Relaxed structures from a DFT study of Rh on Ge's site in GeO2 (P3121)

They can include metastable forms and reference structures, such as a clean host or a free molecule. Learned potentials proposed many of the starting structures, and made any amorphous part.

A periodic cell (Ge23O48Rh, charge -1), relaxed in r2SCAN with forces of up to 0.21 eV/Å left:
72
Lattice="-4.9875 -8.6387 0 -9.9751 0 0 0 0 -11.3487" pbc="T T T"
Ge -13.554 -6.413 -11.185
Ge -10.823 -1.945 -11.152
O -6.293 -0.104 -11.157
O -9.229 -4.721 -10.77
O -1.529 -0.37 -10.774
O -4.303 -4.847 -10.746
O -6.213 -2.748 -10.082
O -8.718 -7.36 -10.025
O -13.714 -7.605 -9.918
O -11.308 -3.134 -9.946
Rh -7.77 -0.675 -9.86
Ge -5.353 -4.207 -9.486
Ge -2.673 -0.004 -9.475
Ge -10.311 -4.488 -9.379
O -11.413 -5.815 -9.058
O -6.487 -5.455 -8.95
O -3.68 -1.368 -9.024
O -9.254 -1.462 -8.788
O -6.733 -0.045 -8.293
O -4.369 -3.872 -8.053
O -6.819 -8.165 -8.014
O -9.382 -4.146 -7.914
Ge -11.295 -7.063 -7.786
Ge -6.29 -6.551 -7.565
Ge -3.653 -2.345 -7.56
Ge -8.8 -2.509 -7.48
O -9.605 -7.069 -7.17
O -4.621 -6.778 -7.092
O -7.088 -2.777 -7.049
O -2.031 -2.645 -6.942
O -11.999 -6.298 -6.32
O -7.188 -5.961 -6.175
O -4.562 -1.599 -6.246
O -9.473 -1.888 -5.956
Ge -8.885 -6.265 -5.778
Ge -3.668 -6.242 -5.725
Ge -6.216 -1.962 -5.75
Ge -1.196 -1.949 -5.544
O -6.938 -0.427 -5.279
O -9.437 -4.705 -5.164
O -4.117 -4.617 -5.2
O -1.742 -0.317 -5.176
O -13.849 -7.279 -4.295
O -8.932 -7.323 -4.343
O -6.175 -2.924 -4.263
O -11.342 -2.951 -4.089
Ge -12.789 -8.599 -3.814
Ge -7.759 -8.509 -3.809
Ge -5.061 -4.194 -3.759
Ge -10.231 -4.266 -3.65
O -3.636 -1.305 -3.261
O -11.28 -5.575 -3.159
O -6.116 -5.502 -3.244
O -8.824 -1.225 -3.121
O -11.646 -8.246 -2.521
O -6.766 -8.097 -2.415
O -3.944 -3.902 -2.419
O -9.077 -3.881 -2.348
Ge -6.012 -6.602 -1.873
Ge -3.202 -2.376 -1.925
Ge -11.117 -6.724 -1.814
Ge -8.41 -2.332 -1.81
O -6.692 -2.543 -1.491
O -9.401 -6.885 -1.435
O -1.523 -2.487 -1.375
O -4.392 -6.983 -1.334
O -11.957 -5.968 -0.468
O -6.906 -5.923 -0.503
O -4.047 -1.811 -0.479
O -9.071 -1.71 -0.22
Ge -5.774 -1.724 -0.182
Ge -8.568 -6.238 -0.022

A periodic cell (Ge23O48Rh, charge -1, atomic moments summing to 1.9 μB), relaxed in r2SCAN with forces of up to 0.16 eV/Å left:
72
Lattice="-4.9875 -8.6387 0 -9.9751 0 0 0 0 -11.3487" pbc="T T T"
Ge -11.065 -2.003 -11.3
O -6.46 -0.115 -11.012
O -4.256 -4.726 -10.858
O -1.729 -0.425 -10.866
O -9.267 -4.734 -10.842
O -14.075 -7.597 -10.248
O -8.723 -7.315 -9.95
O -6.257 -2.864 -10.001
O -11.326 -3.088 -9.929
Ge -5.277 -4.247 -9.507
Rh -7.668 -0.091 -9.452
Ge -2.696 -0.002 -9.454
Ge -10.275 -4.416 -9.42
O -6.339 -5.56 -8.985
O -3.73 -1.337 -8.974
O -11.269 -5.785 -8.932
O -9.134 -1.038 -8.564
O -9.254 -3.951 -8.06
O -4.281 -3.917 -8.078
O -11.388 -8.556 -7.95
O -6.738 -8.214 -8.033
Ge -11.005 -6.893 -7.556
Ge -6.083 -6.639 -7.608
Ge -3.614 -2.377 -7.559
Ge -8.71 -2.358 -7.501
O -4.393 -6.856 -7.168
O -9.303 -6.896 -7.093
O -7.007 -2.663 -7.094
O -1.959 -2.647 -7.02
O -11.851 -6.154 -6.171
O -6.861 -5.987 -6.152
O -4.467 -1.681 -6.178
O -9.421 -1.911 -5.935
Ge -13.546 -6.268 -5.723
Ge -8.54 -6.217 -5.666
Ge -6.158 -1.921 -5.743
Ge -11.128 -2.009 -5.58
O -4.162 -4.684 -5.218
O -6.809 -0.386 -5.184
O -1.739 -0.405 -5.158
O -9.225 -4.688 -5.139
O -13.834 -7.334 -4.339
O -8.768 -7.299 -4.285
O -6.268 -2.979 -4.326
O -11.356 -3.08 -4.193
Ge -7.745 -8.63 -3.778
Ge -5.215 -4.301 -3.849
Ge -7.807 -0.004 -3.781
Ge -10.221 -4.349 -3.72
O -6.317 -5.589 -3.36
O -3.77 -1.34 -3.291
O -11.252 -5.683 -3.239
O -8.861 -1.291 -3.198
O -11.751 -8.284 -2.407
O -6.742 -8.231 -2.385
O -9.157 -3.958 -2.361
O -4.209 -3.961 -2.437
Ge -6.108 -6.645 -1.96
Ge -3.531 -2.428 -1.917
Ge -11.132 -6.745 -1.825
Ge -8.558 -2.383 -1.839
O -4.412 -6.805 -1.576
O -9.437 -6.977 -1.392
O -1.853 -2.646 -1.418
O -6.859 -2.522 -1.413
O -11.973 -5.998 -0.472
O -6.935 -5.987 -0.54
O -4.303 -1.751 -0.492
O -9.365 -1.81 -0.374
Ge -8.591 -6.271 -0.013
Ge -3.685 -6.332 -0.018
Ge -6.007 -1.767 -0.041

A periodic cell (Ge23O48Rh, charge +1), relaxed in r2SCAN with forces of up to 0.13 eV/Å left:
72
Lattice="-4.9875 -8.6387 0 -9.9751 0 0 0 0 -11.3487" pbc="T T T"
Ge -13.495 -6.38 -11.291
O -6.826 -0.467 -11.041
O -9.233 -4.703 -10.901
O -1.718 -0.336 -10.856
O -4.197 -4.825 -10.793
O -8.81 -7.328 -9.975
O -6.241 -2.991 -9.987
O -13.666 -7.464 -9.868
O -11.259 -2.95 -9.944
Ge -7.743 -8.635 -9.462
Ge -10.26 -4.33 -9.526
Ge -5.244 -4.369 -9.448
Rh -7.528 -0.267 -9.368
O -6.305 -5.679 -8.957
O -11.331 -5.627 -8.988
O -3.794 -1.346 -9.006
O -8.996 -1.15 -8.734
O -11.449 -8.291 -8.058
O -9.239 -3.994 -8.11
O -6.781 -8.278 -8.024
O -4.275 -3.955 -8.037
Ge -3.628 -2.384 -7.584
Ge -6.108 -6.726 -7.543
Ge -11.055 -6.582 -7.54
Ge -8.701 -2.463 -7.47
O -6.974 -2.534 -7.151
O -4.429 -6.956 -7.06
O -9.388 -6.855 -7.088
O -1.964 -2.62 -7.059
O -4.469 -1.67 -6.203
O -11.93 -6.019 -6.138
O -6.903 -5.988 -6.143
O -9.477 -1.768 -6.068
Ge -8.578 -6.198 -5.655
Ge -6.131 -1.926 -5.7
Ge -3.638 -6.247 -5.649
Ge -1.204 -1.928 -5.623
O -4.241 -4.664 -5.189
O -9.266 -4.638 -5.209
O -6.805 -0.37 -5.227
O -1.76 -0.324 -5.179
O -8.796 -7.254 -4.261
O -6.328 -3.008 -4.32
O -13.78 -7.292 -4.237
O -11.364 -2.998 -4.231
Ge -7.737 -8.569 -3.765
Ge -10.274 -4.31 -3.786
Ge -5.253 -4.301 -3.785
Ge -7.758 -0.002 -3.78
O -11.29 -5.66 -3.297
O -6.244 -5.654 -3.261
O -8.807 -1.318 -3.267
O -3.777 -1.291 -3.322
O -11.676 -8.305 -2.412
O -6.72 -8.254 -2.361
O -9.245 -3.967 -2.394
O -4.229 -3.921 -2.395
Ge -3.53 -2.371 -1.957
Ge -11.049 -6.733 -1.919
Ge -6.049 -6.705 -1.853
Ge -8.603 -2.41 -1.899
O -6.907 -2.708 -1.487
O -9.372 -6.971 -1.44
O -1.872 -2.604 -1.424
O -4.394 -7.023 -1.339
O -11.843 -6.096 -0.467
O -6.895 -6.003 -0.466
O -4.368 -1.712 -0.53
O -9.358 -1.751 -0.438
Ge -6.027 -2.057 -0.123
Ge -8.576 -6.271 -0.027
Ge -11.063 -1.899 -0.007

A periodic cell (Ge23O48Rh, charge +1, atomic moments summing to 1.9 μB), relaxed in r2SCAN with forces of up to 0.12 eV/Å left:
72
Lattice="-4.9875 -8.6387 0 -9.9751 0 0 0 0 -11.3487" pbc="T T T"
Ge -11.047 -1.977 -11.313
O -6.706 -0.283 -11.051
O -4.249 -4.664 -10.86
O -9.216 -4.706 -10.846
O -1.657 -0.392 -10.823
O -8.78 -7.347 -9.981
O -6.234 -2.867 -9.958
O -13.615 -7.242 -9.949
O -11.284 -3.05 -9.924
Ge -10.255 -4.398 -9.458
Ge -5.26 -4.272 -9.458
Rh -7.734 -0.19 -9.511
Ge -2.723 -0.006 -9.467
O -11.278 -5.768 -9.01
O -6.304 -5.607 -8.991
O -3.779 -1.327 -8.979
O -8.877 -1.452 -8.803
O -6.714 -8.245 -8.068
O -4.25 -3.937 -8.055
O -11.752 -8.408 -7.984
O -9.268 -4.08 -8.015
Ge -11.112 -6.745 -7.554
Ge -6.122 -6.665 -7.577
Ge -3.608 -2.373 -7.566
Ge -8.655 -2.565 -7.382
O -9.447 -7.01 -7.068
O -4.446 -6.901 -7.094
O -1.941 -2.608 -7.056
O -6.949 -2.711 -7.018
O -11.935 -6.046 -6.173
O -6.967 -5.986 -6.187
O -4.456 -1.669 -6.186
O -9.445 -1.762 -6.044
Ge -8.63 -6.25 -5.684
Ge -3.64 -6.242 -5.669
Ge -6.105 -1.949 -5.649
Ge -1.177 -1.924 -5.619
O -9.26 -4.667 -5.224
O -4.237 -4.662 -5.18
O -6.785 -0.385 -5.208
O -1.76 -0.327 -5.186
O -13.797 -7.308 -4.273
O -8.806 -7.278 -4.259
O -11.331 -2.991 -4.226
O -6.27 -2.969 -4.222
Ge -12.751 -8.636 -3.784
Ge -7.756 -8.604 -3.78
Ge -10.237 -4.301 -3.791
Ge -5.227 -4.31 -3.758
O -11.26 -5.656 -3.341
O -6.267 -5.647 -3.289
O -3.764 -1.347 -3.329
O -8.81 -1.304 -3.238
O -11.706 -8.267 -2.406
O -6.753 -8.27 -2.367
O -9.203 -3.96 -2.397
O -4.197 -3.96 -2.361
Ge -11.061 -6.697 -1.937
Ge -6.099 -6.711 -1.892
Ge -8.58 -2.399 -1.877
Ge -3.516 -2.393 -1.935
O -9.401 -6.953 -1.418
O -4.425 -6.972 -1.395
O -6.884 -2.63 -1.437
O -1.857 -2.631 -1.405
O -11.886 -5.949 -0.554
O -6.905 -6.013 -0.484
O -4.335 -1.666 -0.531
O -9.345 -1.767 -0.405
Ge -3.576 -6.188 -0.072
Ge -6.002 -1.932 -0.094
Ge -8.58 -6.265 -0.015

A periodic cell (Ge23O48Rh, charge +3), relaxed in r2SCAN with forces of up to 0.44 eV/Å left:
72
Lattice="-4.9875 -8.6387 0 -9.9751 0 0 0 0 -11.3487" pbc="T T T"
Ge -8.582 -6.307 -11.334
Ge -11.097 -2.04 -11.28
O -6.387 -0.016 -10.962
O -9.296 -4.759 -10.879
O -4.096 -4.491 -10.813
O -1.714 -0.458 -10.803
O -6.358 -2.864 -9.971
O -8.7 -7.297 -9.889
O -11.296 -3.103 -9.863
O -14.101 -8.114 -9.703
Rh -12.292 -8.021 -9.503
Ge -10.349 -4.528 -9.506
Ge -5.314 -4.229 -9.543
O -8.707 -0.775 -9.432
Ge -2.697 -0.013 -9.403
O -11.25 -6.059 -9.059
O -6.215 -5.687 -9.126
O -3.828 -1.277 -8.949
O -4.396 -3.924 -8.073
O -6.648 -8.244 -8.023
O -9.471 -4.405 -7.951
O -11.712 -8.251 -7.785
Ge -5.982 -6.655 -7.66
Ge -3.739 -2.377 -7.579
Ge -10.936 -6.659 -7.358
O -4.299 -6.798 -7.149
O -2.094 -2.679 -7.043
O -9.307 -7.077 -6.908
O -7.08 -2.95 -6.854
Ge -8.771 -3.349 -6.74
O -6.795 -5.919 -6.242
O -9.564 -1.889 -6.222
O -4.589 -1.665 -6.209
O -11.836 -5.783 -6.148
Ge -13.519 -6.144 -5.694
Ge -1.278 -1.941 -5.687
Ge -8.376 -6.319 -5.621
Ge -6.194 -1.994 -5.615
O -9.062 -4.611 -5.303
O -6.842 -0.414 -5.206
O -1.812 -0.344 -5.195
O -4.163 -4.589 -5.121
O -13.728 -7.202 -4.296
O -11.307 -3.019 -4.274
O -8.64 -7.2 -4.135
O -6.245 -2.96 -4.117
Ge -12.784 -8.604 -3.791
Ge -5.263 -4.363 -3.779
Ge -10.182 -4.273 -3.82
Ge -2.749 -0.031 -3.735
O -11.058 -5.743 -3.488
O -6.299 -5.697 -3.335
O -3.784 -1.402 -3.319
O -8.861 -1.278 -3.292
O -9.106 -3.955 -2.479
O -11.759 -8.236 -2.398
O -6.72 -8.368 -2.322
O -4.199 -4.038 -2.246
Ge -11.021 -6.698 -1.992
Ge -6.174 -6.753 -1.91
Ge -8.601 -2.355 -1.913
Ge -3.601 -2.315 -1.834
O -9.431 -7.042 -1.351
O -4.472 -6.805 -1.415
O -6.913 -2.46 -1.418
O -1.985 -2.747 -1.321
Ge -3.674 -5.336 -0.913
O -11.95 -5.737 -0.796
O -6.953 -5.968 -0.547
O -9.448 -1.819 -0.474
O -4.432 -1.639 -0.465
Ge -6.129 -1.785 -0.001

A periodic cell (Ge23O48Rh, charge +3, atomic moments summing to 1.8 μB), relaxed in r2SCAN with forces of up to 0.31 eV/Å left:
72
Lattice="-4.9875 -8.6387 0 -9.9751 0 0 0 0 -11.3487" pbc="T T T"
Ge -8.618 -6.305 -11.325
Ge -1.212 -2.095 -11.253
Ge -6.223 -1.661 -11.22
O -9.334 -4.762 -10.861
O -4.189 -4.42 -10.872
O -11.616 -8.593 -10.753
O -1.816 -0.504 -10.829
O -14.43 -7.856 -10.273
O -8.691 -7.271 -9.858
O -6.391 -2.801 -9.879
O -11.346 -3.139 -9.819
O -9.166 -0.293 -9.571
Ge -10.345 -4.531 -9.452
Ge -5.323 -4.162 -9.532
Ge -2.708 -0.003 -9.396
Rh -12.587 -7.86 -9.322
O -6.215 -5.632 -9.126
O -11.232 -6.037 -8.958
O -3.819 -1.257 -8.886
O -6.559 -8.248 -8.086
O -4.337 -3.924 -8.094
O -9.344 -4.345 -7.989
O -11.525 -8.39 -7.86
Ge -5.907 -6.658 -7.723
Ge -3.675 -2.392 -7.553
Ge -10.8 -6.822 -7.372
O -4.146 -6.819 -7.363
O -9.123 -7.052 -6.964
O -2.029 -2.722 -7.034
O -7.002 -2.976 -6.822
Ge -8.697 -3.363 -6.707
O -6.618 -6.01 -6.215
O -9.505 -1.908 -6.187
O -4.501 -1.707 -6.155
O -11.715 -5.983 -6.127
Ge -13.429 -6.248 -5.783
Ge -1.222 -1.994 -5.662
Ge -8.236 -6.342 -5.626
Ge -6.119 -2.021 -5.59
O -8.952 -4.637 -5.297
O -4.079 -4.701 -5.17
O -6.791 -0.464 -5.154
O -1.796 -0.414 -5.176
O -13.796 -7.342 -4.45
O -11.244 -3.089 -4.271
O -8.582 -7.214 -4.154
O -6.153 -3.014 -4.115
Ge -5.194 -4.443 -3.837
Ge -10.098 -4.319 -3.806
Ge -7.816 -0.01 -3.791
Ge -2.728 -0.064 -3.724
O -10.998 -5.775 -3.49
O -6.298 -5.721 -3.388
O -3.828 -1.373 -3.281
O -8.882 -1.307 -3.255
O -11.851 -8.198 -2.374
O -9.057 -3.975 -2.445
O -6.701 -8.376 -2.319
O -4.231 -4.012 -2.263
Ge -11.063 -6.686 -1.97
Ge -6.196 -6.741 -1.932
Ge -8.63 -2.356 -1.85
Ge -3.727 -2.26 -1.773
O -4.482 -6.738 -1.487
O -9.494 -7.074 -1.304
O -2.12 -2.757 -1.276
O -6.962 -2.367 -1.307
Ge -3.698 -5.272 -0.946
O -11.977 -5.676 -0.812
O -6.997 -5.973 -0.574
O -9.529 -1.87 -0.422
O -4.541 -1.528 -0.419

A periodic cell (Ge23O48Rh, charge -3), relaxed in r2SCAN with forces of up to 0.31 eV/Å left:
72
Lattice="-4.9875 -8.6387 0 -9.9751 0 0 0 0 -11.3487" pbc="T T T"
O -11.093 -8.09 -11.327
Ge -8.555 -6.28 -11.324
Ge -1.237 -2.014 -11.325
Ge -6.31 -1.409 -11.097
O -1.83 -0.427 -10.851
O -9.241 -4.738 -10.816
O -4.288 -4.665 -10.848
O -14.088 -7.65 -10.613
O -8.662 -7.255 -9.854
O -11.346 -3.082 -9.922
O -6.412 -2.906 -9.944
Rh -12.513 -8.605 -9.789
Ge -5.345 -4.202 -9.52
Ge -10.252 -4.377 -9.409
Ge -2.71 -0.007 -9.393
O -6.319 -5.606 -9.005
O -11.244 -5.732 -8.892
O -3.693 -1.362 -8.882
O -8.937 -0.93 -8.7
O -11.231 -8.617 -8.136
O -4.324 -3.936 -8.068
O -9.236 -3.848 -8.079
O -6.682 -8.255 -8.004
Ge -10.975 -6.976 -7.631
Ge -6.056 -6.654 -7.623
Ge -8.613 -2.233 -7.633
Ge -3.6 -2.442 -7.5
O -4.354 -6.803 -7.213
O -9.278 -6.888 -7.104
O -6.977 -2.705 -7.083
O -1.966 -2.803 -6.953
O -11.821 -6.238 -6.203
O -6.826 -6.04 -6.147
O -9.41 -1.861 -6.058
O -4.438 -1.741 -6.108
Ge -13.513 -6.28 -5.74
Ge -8.509 -6.283 -5.651
Ge -6.154 -1.941 -5.743
Ge -11.046 -2.178 -5.547
O -6.808 -0.398 -5.224
O -4.135 -4.72 -5.128
O -1.774 -0.629 -5.073
O -9.17 -4.782 -5.041
O -13.891 -7.408 -4.436
O -8.734 -7.439 -4.341
O -6.3 -3.001 -4.331
O -11.26 -3.247 -4.163
Ge -5.278 -4.333 -3.817
Ge -7.826 -0.022 -3.819
Ge -2.786 -0.127 -3.724
Ge -10.185 -4.552 -3.591
O -6.441 -5.604 -3.406
O -8.88 -1.344 -3.29
O -11.134 -5.921 -3.116
O -3.944 -1.301 -3.134
O -11.836 -8.342 -2.423
O -6.722 -8.274 -2.391
O -9.103 -3.968 -2.309
O -4.447 -3.9 -2.331
Ge -6.162 -6.65 -1.996
O -4.439 -6.612 -1.764
Ge -8.592 -2.342 -1.843
Ge -3.867 -2.361 -1.699
Ge -11.11 -6.974 -1.525
O -9.305 -6.868 -1.448
O -2.147 -2.623 -1.355
O -6.954 -2.281 -1.245
O -12.061 -5.734 -0.636
O -6.889 -6.015 -0.512
O -9.564 -1.778 -0.489
O -4.561 -1.685 -0.256
Ge -3.721 -6.217 -0.157

A periodic cell (Ge23O48Rh, charge -2, atomic moments summing to 0.9 μB), relaxed in r2SCAN with forces of up to 0.23 eV/Å left:
72
Lattice="-4.9875 -8.6387 0 -9.9751 0 0 0 0 -11.3487" pbc="T T T"
O -11.199 -8.241 -11.298
Ge -8.569 -6.25 -11.33
Ge -1.178 -1.981 -11.308
Ge -6.218 -1.459 -11.285
O -4.313 -4.63 -10.861
O -1.79 -0.396 -10.854
O -9.237 -4.701 -10.823
O -14.035 -7.567 -10.404
O -8.69 -7.244 -9.877
O -11.314 -3.045 -9.905
O -6.319 -2.738 -9.946
Rh -7.636 -0.128 -9.751
Ge -5.329 -4.12 -9.513
Ge -7.684 -8.604 -9.41
Ge -10.25 -4.368 -9.409
O -6.354 -5.481 -8.998
O -11.262 -5.724 -8.932
O -3.696 -1.304 -8.885
O -9.012 -1.063 -8.67
O -11.41 -8.544 -8.157
O -4.291 -3.886 -8.085
O -6.67 -8.177 -8.04
O -9.229 -3.93 -8.046
Ge -11.018 -6.929 -7.641
Ge -6.083 -6.57 -7.636
Ge -8.631 -2.323 -7.557
Ge -3.576 -2.391 -7.507
O -4.385 -6.759 -7.225
O -9.327 -6.949 -7.105
O -6.953 -2.697 -7.083
O -1.941 -2.756 -6.973
O -11.842 -6.22 -6.206
O -6.882 -5.996 -6.161
O -4.435 -1.71 -6.12
O -9.388 -1.93 -5.988
Ge -13.535 -6.275 -5.746
Ge -8.555 -6.292 -5.668
Ge -6.136 -1.956 -5.718
Ge -11.055 -2.173 -5.53
O -4.142 -4.711 -5.15
O -6.804 -0.411 -5.218
O -9.237 -4.801 -5.052
O -1.73 -0.59 -5.101
O -13.882 -7.399 -4.427
O -8.735 -7.425 -4.33
O -6.283 -3.01 -4.306
O -11.311 -3.246 -4.156
Ge -5.249 -4.341 -3.813
Ge -2.758 -0.111 -3.757
Ge -7.833 -0.033 -3.828
Ge -10.239 -4.559 -3.599
O -6.384 -5.626 -3.385
O -8.896 -1.345 -3.293
O -3.86 -1.361 -3.212
O -11.189 -5.923 -3.103
O -11.84 -8.381 -2.413
O -6.734 -8.282 -2.385
O -9.155 -3.986 -2.309
O -4.352 -3.952 -2.347
Ge -6.149 -6.673 -1.976
Ge -8.616 -2.367 -1.871
Ge -3.734 -2.404 -1.78
Ge -11.144 -6.986 -1.555
O -4.438 -6.722 -1.644
O -9.362 -6.921 -1.397
O -2.036 -2.642 -1.35
O -6.951 -2.373 -1.316
O -12.039 -5.806 -0.556
O -6.908 -6.005 -0.523
O -9.494 -1.734 -0.472
O -4.481 -1.681 -0.382
Ge -3.722 -6.198 -0.088

A periodic cell (Ge23O48Rh, atomic moments summing to 1 μB), relaxed in r2SCAN with forces of up to 0.20 eV/Å left:
72
Lattice="-4.9875 -8.6387 0 -9.9751 0 0 0 0 -11.3487" pbc="T T T"
Ge -13.513 -6.416 -11.212
Ge -10.869 -1.934 -11.228
O -6.506 -0.291 -11.193
O -9.218 -4.731 -10.796
O -1.543 -0.361 -10.791
O -4.267 -4.868 -10.736
O -8.781 -7.408 -10.062
O -6.186 -2.816 -10.039
O -13.633 -7.554 -9.863
O -11.259 -3.064 -9.935
Rh -7.688 -0.591 -9.698
Ge -2.704 -0.025 -9.496
Ge -10.295 -4.454 -9.422
Ge -5.317 -4.281 -9.45
O -11.407 -5.765 -9.053
O -3.705 -1.399 -9.049
O -6.46 -5.522 -8.942
O -9.145 -1.338 -8.702
O -11.596 -8.602 -8.277
O -6.852 -8.203 -8.024
O -9.356 -4.11 -7.961
O -4.339 -3.912 -8.028
Ge -11.26 -6.932 -7.725
Ge -3.652 -2.359 -7.571
Ge -6.28 -6.613 -7.549
Ge -8.786 -2.52 -7.431
O -9.58 -7.002 -7.148
O -4.608 -6.847 -7.077
O -7.067 -2.739 -7.055
O -2.02 -2.623 -6.964
O -12.017 -6.242 -6.281
O -4.553 -1.603 -6.257
O -7.146 -5.963 -6.163
O -9.492 -1.838 -5.966
Ge -3.699 -6.251 -5.7
Ge -8.841 -6.221 -5.745
Ge -6.194 -1.959 -5.728
Ge -1.225 -1.897 -5.562
O -6.925 -0.418 -5.286
O -9.414 -4.646 -5.194
O -4.172 -4.631 -5.198
O -1.769 -0.267 -5.192
O -13.845 -7.288 -4.271
O -8.929 -7.266 -4.31
O -6.213 -2.938 -4.257
O -11.361 -2.905 -4.112
Ge -12.773 -8.606 -3.811
Ge -7.769 -8.48 -3.802
Ge -5.11 -4.218 -3.752
Ge -10.245 -4.217 -3.693
O -3.674 -1.279 -3.299
O -11.305 -5.528 -3.211
O -6.135 -5.542 -3.223
O -8.794 -1.241 -3.123
O -11.622 -8.229 -2.533
O -6.765 -8.131 -2.398
O -9.118 -3.89 -2.36
O -3.997 -3.894 -2.415
Ge -3.252 -2.36 -1.974
Ge -11.09 -6.681 -1.894
Ge -6.013 -6.637 -1.85
Ge -8.428 -2.36 -1.812
O -9.393 -6.89 -1.463
O -6.716 -2.651 -1.493
O -1.583 -2.513 -1.415
O -4.389 -7.026 -1.308
O -11.902 -6.025 -0.473
O -6.897 -5.959 -0.473
O -4.087 -1.773 -0.514
Ge -5.795 -1.883 -0.184
O -9.11 -1.751 -0.238
Ge -8.572 -6.26 -0.036

A periodic cell (Ge23O48Rh, charge +5), relaxed in r2SCAN with forces of up to 0.83 eV/Å left:
72
Lattice="-4.9875 -8.6387 0 -9.9751 0 0 0 0 -11.3487" pbc="T T T"
Ge -8.661 -6.24 -11.306
Ge -10.98 -1.91 -11.33
O -4.601 -4.263 -11.088
O -1.686 -0.332 -10.934
O -9.221 -4.638 -10.843
O -12.989 -8.381 -10.52
O -14.087 -7.547 -10.351
O -8.775 -7.299 -9.891
O -6.318 -2.873 -9.829
O -11.06 -2.804 -9.798
Ge -2.753 -0.034 -9.549
Ge -10.17 -4.27 -9.415
Ge -5.315 -4.263 -9.324
O -6.073 -5.808 -9.076
O -3.706 -1.448 -9.116
O -11.267 -5.6 -8.996
Rh -13.505 -8.331 -8.695
O -9.195 -1.118 -8.175
O -6.693 -8.353 -8.121
O -11.761 -8.169 -8.12
O -4.127 -4.019 -8.083
O -9.068 -4.174 -8.019
Ge -6.121 -6.79 -7.609
Ge -11.013 -6.593 -7.576
Ge -3.521 -2.402 -7.647
O -4.333 -7.106 -7.176
O -9.39 -7.012 -7.066
O -1.876 -2.667 -7.079
O -6.9 -2.881 -6.773
Ge -8.586 -3.283 -6.617
O -4.365 -1.653 -6.29
O -6.876 -5.989 -6.243
O -11.872 -5.939 -6.191
O -9.427 -1.837 -6.037
Ge -8.533 -6.309 -5.704
Ge -13.48 -6.344 -5.648
Ge -5.937 -1.936 -5.584
Ge -1.209 -1.907 -5.649
O -9.087 -4.586 -5.291
O -1.692 -0.267 -5.262
O -4.259 -4.815 -5.227
O -6.647 -0.382 -5.166
O -13.767 -7.449 -4.33
O -11.31 -2.985 -4.251
O -8.714 -7.205 -4.222
O -6.015 -2.901 -4.103
Ge -7.672 -8.576 -3.834
Ge -5.216 -4.414 -3.809
Ge -10.235 -4.287 -3.791
Ge -7.679 -0.085 -3.751
O -11.17 -5.737 -3.491
O -3.654 -1.373 -3.469
O -6.338 -5.641 -3.295
O -8.612 -1.509 -3.31
O -6.735 -8.318 -2.366
O -9.237 -4.039 -2.383
O -4.064 -3.997 -2.35
O -11.829 -8.211 -2.287
Ge -11.093 -6.649 -1.959
Ge -3.455 -2.237 -1.974
Ge -6.23 -6.71 -1.874
Ge -8.509 -2.513 -1.863
O -4.502 -6.717 -1.447
O -6.867 -2.994 -1.42
O -9.51 -6.977 -1.314
O -1.914 -2.71 -1.291
Ge -3.696 -5.246 -0.981
O -12 -5.649 -0.747
O -4.511 -1.603 -0.697
O -6.998 -5.999 -0.478
O -9.3 -1.724 -0.492
Ge -5.747 -2.71 -0.142

A periodic cell (Ge23O48Rh, charge +4, atomic moments summing to 0.9 μB), relaxed in r2SCAN with forces of up to 0.42 eV/Å left:
72
Lattice="-4.9875 -8.6387 0 -9.9751 0 0 0 0 -11.3487" pbc="T T T"
Ge -8.559 -6.299 -11.317
Ge -1.154 -1.986 -11.286
Ge -6.092 -1.801 -11.302
O -9.203 -4.707 -10.859
O -4.162 -4.543 -10.83
O -1.736 -0.41 -10.787
O -6.326 -0.001 -10.825
O -14.241 -7.868 -9.869
O -11.289 -3.053 -9.86
O -6.362 -2.86 -9.929
O -8.713 -7.259 -9.848
Ge -10.356 -4.49 -9.583
O -8.908 -0.444 -9.566
Rh -12.28 -7.873 -9.497
Ge -5.327 -4.247 -9.524
Ge -7.708 -8.627 -9.373
O -11.264 -6.028 -9.15
O -6.267 -5.669 -9.075
O -3.848 -1.26 -8.94
O -4.351 -3.948 -8.1
O -6.607 -8.255 -8.032
O -11.608 -8.115 -7.858
O -9.665 -4.538 -7.883
Ge -5.974 -6.66 -7.633
Ge -3.752 -2.383 -7.583
Ge -10.774 -6.445 -7.426
O -4.249 -6.8 -7.227
O -2.111 -2.686 -7.049
O -9.248 -7.097 -6.893
O -7.122 -3.073 -6.872
Ge -8.81 -3.476 -6.694
O -9.573 -1.973 -6.261
O -6.743 -5.984 -6.171
O -11.791 -5.755 -6.196
O -4.647 -1.708 -6.232
Ge -13.464 -6.157 -5.749
Ge -1.279 -1.969 -5.695
Ge -8.328 -6.394 -5.564
Ge -6.238 -2.089 -5.636
O -9.047 -4.673 -5.268
O -6.921 -0.519 -5.252
O -4.144 -4.621 -5.155
O -1.811 -0.374 -5.193
O -13.677 -7.208 -4.354
O -11.29 -3.026 -4.266
O -8.642 -7.256 -4.087
O -6.246 -3.034 -4.123
Ge -12.769 -8.62 -3.811
Ge -5.246 -4.433 -3.811
Ge -10.161 -4.256 -3.775
Ge -2.732 -0.088 -3.718
O -11.03 -5.734 -3.48
O -6.284 -5.755 -3.339
O -3.798 -1.444 -3.324
O -8.892 -1.231 -3.245
O -11.73 -8.238 -2.425
O -9.091 -3.914 -2.436
O -6.717 -8.421 -2.298
O -4.196 -4.066 -2.247
Ge -11.019 -6.694 -1.993
Ge -6.166 -6.802 -1.907
Ge -8.612 -2.301 -1.873
Ge -3.609 -2.334 -1.834
O -4.459 -6.842 -1.432
O -6.922 -2.371 -1.379
O -9.451 -7.033 -1.299
O -1.983 -2.732 -1.316
Ge -3.693 -5.348 -0.939
O -11.966 -5.751 -0.791
O -6.927 -6.007 -0.536
O -9.448 -1.774 -0.409
O -4.411 -1.65 -0.439
